Computed values

rhombohedral Br2 Gd2 N1 in R-3m, rhombohedral
functional: r2SCAN+rVV10
formation energy: -1.90 eV/atom

tetragonal Ni4 Sc1 Si4 in P4/mmm, tetragonal
functional: r²SCAN
bulk modulus: 129 GPa

triclinic Hg1 S3 Se3 in P-1, triclinic
functional: HSE06
computed least direct gap: 1.92 eV

rhombohedral Cu3 I1 S3 Ti1 in R3m, rhombohedral
functional: PBE
formation energy: -0.66 eV/atom

orthorhombic Nb4 O5 in Cmmm, orthorhombic
functional: PBE
volume: 12.5 Å³/atom
experiment: Nb4 O5 (P42/nmc): volume = 11.83 Å³/atom (diffraction)

rhombohedral K1 Pd2 Te3 in R-3m, rhombohedral
functional: r²SCAN
volume: 30.4 Å³/atom

hexagonal Mn3 Sb1 Te2 in P6_3/mmc, hexagonal
functional: r²SCAN
formation energy: -0.39 eV/atom

MnTe2 in Fd-3m
functional: PBE
magnetic moment: 1.00 μB/atom

hexagonal B5 Ir4 Ru3 in P-6m2, hexagonal
functional: r²SCAN
magnetic moment: 0.00 μB/atom

PdV2S4 in P-1
functional: r²SCAN
magnetic moment: 0.00 μB/atom

NaGaO2 in I-42d
functional: r2SCAN+rVV10
computed least direct gap: 3.40 eV

sanguite (potassium copper trichloride)
functional: r²SCAN
density: 2.86 g/cm³
energy above competing phases: -15 meV/atom
cohesive energy: 3.10 eV/atom
experiment: density = 2.86 g/cm³ (monoclinic)

tetragonal Ba2 F6 Ni1 in I4/mmm, tetragonal
functional: r²SCAN
density: 5.56 g/cm³
energy above competing phases: -2 meV/atom
cohesive energy: 5.11 eV/atom

CdCl2-type CoCl2 in R-3m
functional: r2SCAN+U+rVV10
volume: 20.9 Å³/atom
experiment: volume = 21.09 Å³/atom (diffraction)

monoclinic Cr3 Cs2 F10 Li1 in C2/m, monoclinic
functional: r2SCAN+U
volume: 15.6 Å³/atom

tetragonal Ba1 Cu3 Ge3 Mn1 in P4/nmm, tetragonal
functional: r2SCAN+rVV10
volume: 18.2 Å³/atom

orthorhombic Co2 Lu1 Si6 Zr1 in Cmcm, orthorhombic, no spin
functional: r²SCAN
volume: 15.2 Å³/atom

rocksalt barium selenide in Fm-3m, cubic
functional: diffusion Monte Carlo on cohesion (with LDA's fixed nodes, against r2SCAN+rVV10)
correction by diffusion Monte Carlo to the cohesive energy: -0.18 eV per atom

half-Heusler ZrRuTe, start: HSE06
functional: G₀W₀@HSE06
excess of the least direct gap over the band gap by G0W0 from HSE06: 0.13 eV

rhombohedral Bi2 Ca1 S4 in R-3m, rhombohedral
functional: HSE06
computed band gap: 1.86 eV

monoclinic CoPO4·H2O in C2/c, monoclinic
functional: r2SCAN+U
density: 3.29 g/cm³
energy above competing phases: 8 meV/atom

Sr4PbO5 in P21/m
functional: an optimally tuned hybrid with spin-orbit coupling
computed band gap: 4.25 eV

trigonal Co2 Ni1 O6 in P-31m, trigonal
functional: r²SCAN
volume: 10.2 Å³/atom

trigonal ferric arsenate in P3_121, trigonal
functional: r2SCAN+U
magnetic moment: 0.00 μB/atom